DFT results

With r2SCAN+U, we obtain for β-Mo8O23 an average volume per atom of 14.3 Å^3/atom. When it is measured, the volume is 14.21 Å³/atom (diffraction).
Calculations on the Pt-Cu-Al compound Pt4CuAl (space group Cmmm, No. 65) with r2SCAN meta-GGA yield a ΔEf of -0.54 eV/atom.
Calculations on CaLi2N6Na2Si2Sr2 (space group Cm, No. 8) with HSEsol yield a ΔEf of -0.87 eV/atom.
Calculations on a (10-14)-oriented surface of B4C2LaTh (space group R-3m, No. 166) with GGA-PBEsol yield a specific surface energy of 1.62 J/m2.
With r2SCAN meta-GGA, we obtain for GeO5S (space group C2/c, No. 15) a ΔEf of -1.44 eV/atom.
With RPBE, we obtain for Ti2ZnN (space group Cmcm) (remark: −1.98 eV on another face) an E_ads of CO (RPBE) of -1.04 eV.
With r2SCAN+rVV10, we obtain for AgCsS2TeU (space group Cmcm, No. 63) (remark: the magnetic order is undecided) a magnetization M of 0.33 μB/atom.
Calculations on actinium aluminum fluoride (AcAlF6) (space group R-3, No. 148) with HSE06 hybrid DFT yield a calculated direct band gap of 10.02 eV.
With r2SCAN+U, we obtain for GeLiMg7O32V15 (space group P1, No. 1) a shear elastic modulus of 71 GPa and an elastic modulus of 187 GPa.
Calculations on Hf2N4Si (space group Fd-3m, No. 227) with GGA-PBEsol yield a shear elastic modulus of 142 GPa and an elastic modulus of 356 GPa.
With r2SCAN+rVV10, we obtain for La3InO6 (space group Cmc21) a me* of 0.59 m0.
Calculations on a (103)-oriented surface of Na3O6SbSr2 (space group Fddd, No. 70) with r2SCAN meta-GGA yield a specific surface energy of 0.69 J/m2.
With GGA-PBEsol, we obtain for MgTi2B6 (space group C2/m) an average volume per atom of 8.7 Å^3/atom.
With r2SCAN meta-GGA, we obtain for thorium cobalt germanide (ThCoGe2) (space group Cmcm, No. 63) a shear elastic modulus of 61 GPa and an elastic modulus of 158 GPa.
With r2SCAN meta-GGA, we obtain for the (111) surface of Zn2Ge3O8 (space group Cc) a specific surface energy of 1.02 J/m2.
Calculations on strontium niobium oxide (Sr3Nb2O8) (space group R-3m, No. 166) with r2SCAN+rVV10 yield a magnetization M of 0.00 μB/atom.